First-principles data

crystal & symmetry & method & result & observed \\
\hline
rock-salt CaTe & Fm-3m & SCAN & volume per atom 32 Å^3/atom & volume 31.93 Å³/atom (diffraction) \\
alpha-Bi$_{2}$Te$_{3}$ & - & DFT-PBEsol & calculated band gap E$_{g}$ 0.2 eV & band gap 0.13 eV (rhombohedral tetradymite, earlier experiments) \\
cubic BaSnO$_{3}$ & - & DFT-PBE & formation energy -2.2 eV per atom & - \\
LuCoC2 & Amm2 & AM05 & net magnetization 0.0 μB per atom & - \\